First-principles data

- ordered AlSb0.5P0.5 (space group #160), (11-20) facet, 8.2 Å film: DFT (PBEsol) conduction band minimum below the vacuum level 4.33 eV
- ZrMoS4 (space group Pmmn): DFT (PBEsol) D(E) averaged from about 0.4 eV below to about 0.4 eV above EF 0.571 states/eV per atom
- Sb1 Sc1 Se2 Te1 (space group #160), 2D sheet, 1 layer: AM05 calculated min. direct gap 1.354 eV
- α-cristobalite SiO2 (space group P41212), (001) surface, 21.1 Å film: DFT (r2SCAN) calculated min. direct gap 4.552 eV [observed: bulk SiO2 (P42/mnm): optical gap = 8.75 eV (single crystal, 290 K, optical absorption threshold)]
- As1 Li4 P3 Zn4 (space group #215): DFT (PBEsol) E_form -0.54 eV per atom
- Cu3Au-type NaPb3, lead-site indium, 4.17% In: DFT (PBEsol) D(E) averaged from about 0.4 eV below to about 0.4 eV above EF 0.423 states/eV per atom
- Pt3 S4 Se4 Sn1 (space group #10), sulfur-site chlorine (site 2 of 2), 25% Cl: DFT (r2SCAN) calculated HOMO-LUMO gap 0.000 eV
- AlAs, (110) film, about 14 Å thick, with P for the outermost As: DFT-LDA ionization potential (IP) 5.54 eV
- ordered Sn0.5Ge0.5O2 (space group #65), neutral germanium monovacancy, 24-atom cell, from the pure elements: DFT (PBE) (remark: doubtful: it includes the strain energy of another functional's geometry) E_f 11.19 eV
- GeSiO4 (space group P21/c), (001) surface, 4.7 Å film: SevenNet-0+D3(BJ) (machine-learned potential) surface energy σ 1.08 J m⁻²
- stannic sulfide (space group #122), (110) facet, 7.8 Å film: DFT (r2SCAN) calculated min. direct gap 2.041 eV [observed: bulk SnS2 (CdI2 type, P-3m1): smallest direct gap = 2.88 eV (single crystal, forbidden direct transitions, optical absorption)]
- manganese bismuthide (space group #194), (10-10) facet, 7.5 Å film: DFT (PBE) D(E) averaged from about 0.2 eV below to about 0.2 eV above EF 0.498 states/eV per atom, spin polarization near EF -15.80 %, maximum site-projected spin moment 3.534 μ_B
- ordered Sb2Se1.5Te1.5 (space group #10), 2D sheet, 1 layer: r²SCAN+rVV10 E_form -0.13 eV per atom
- SiGe (space group C2/m), (001) surface, 13.4 Å film, hydrogen-capped: HSE06@PBE calculated energy gap 1.61 eV [observed: Si0.5Ge0.5 (alloy, amorphous): optical gap = 1.45 eV (film, hydrogenated a-Si,Ge:H, about 50 at.% Ge, glow discharge, Tauc plot)]
- iridium(IV) oxide (space group #136), neutral iridium monovacancy, 24-atom cell, O-rich: DFT (r2SCAN) E_f 0.94 eV
- 3R-tungsten(IV) sulfide: DFT (PBE) electron band mass 0.58 m_0
- normal spinel Mg2TiO4 (space group Fd-3m), neutral Mg vacancy, 28-atom cell: DFT (PBE) total spin moment per cell 2 μ_B, maximum site-projected spin moment 0.280 μ_B
- columbium carbide (space group #194), (11-20) facet, 7.8 Å film: DFT (r2SCAN) workfunction 3.66 eV [observed: NbC (Fm-3m): work function = 3.8 eV]
- Ge2 La1 Ni2 (space group #139), (100) facet, 6.2 Å film: DFT-LDA workfunction 4.07 eV
- Mo1 S4 Ta1, 2D sheet: DFT (r2SCAN) workfunction 6.12 eV
- SnPtSe4 (space group C2/m), sheet, 3 layers: PBE+D3(BJ) average nearest-neighbor distance 2.561 Å, thickness between the outermost atoms 14.09 Å, avg. interlayer spacing 5.525 Å
- boron monoarsenide (space group #194), 2D sheet, 4 layers: DFT (PBE) workfunction 4.85 eV
- luzonite-type InGa3P4 (space group P-43m): mBJ calculated energy gap 2.07 eV
- Ti2N2O (space group Cmc21), neutral O vacancy, 30-atom cell: DFT (PBE) average nearest-neighbor outward relaxation at the defect site -0.082 Å, maximum atomic displacement in the host lattice 0.200 Å